DFT results

α-chromium(IV) fluoride by r²SCAN+U+rVV10 => formation energy -2.59 eV/atom [experimental value: formation enthalpy = -1203 kJ/mol (give or take 0.027, at 298 K, from gas-phase and heterogeneous equilibria)]